DFT results

## SnGe$_3$O$_8$ in C2/m, #12
GW (G0W0@PBE) results
computed energy band gap: 3.5 eV

## Rb$_4$PtPdF$_{12}$ in R-3m, #166
DFT-PBE results
average electron effective mass: 5.05 mₑ

## CdZnTe$_2$ in R3m, #160
DFT-PBEsol results
cell volume per atom: 31 Å³ per atom

## CaPbPBr in Pmm2, #25
AM05 results
cell volume per atom: 39 Å³ per atom

## tetragonal ZrO$_2$, uniaxial [110] strain of +1.2%
rigid-ion Morse (force field) results
remark: doubtful
cell volume per atom: 11 Å³ per atom
experiment: unstrained ZrO2 (P42/nmc): volume = 11.13 Å³/atom (diffraction)

## Sc2InAlO6 in R3
DFT-r2SCAN results
softest optical mode frequency at q = 0 (negative if unstable): 171.0 cm^-1
relative permittivity ε$_r$ (electronic contribution, averaged over directions): 4.095
direction-averaged n(0): 2.023
extraordinary minus ordinary refractive index: -0.053

## Zr$_2$CN in P4/mmm, #123, uniaxial [100] strain of +2.25%
vdW-DF-cx results
softest optical mode frequency at q = 0 (negative if unstable): 208.9 cm^-1

## low-temperature GeS$_2$ in Fdd2, #43
PBE+D3(BJ) results
formation energy: -0.4 eV atom⁻¹
experiment: GeS2 (phase not stated): formation enthalpy = -125.4 kJ/mol (298 K)